Benchmark for CsNb4Br11 (Pmma)

Volume
- calculated, r²SCAN+rVV10: 27.09 Å³/atom
- lab: 27.29 Å³/atom (diffraction)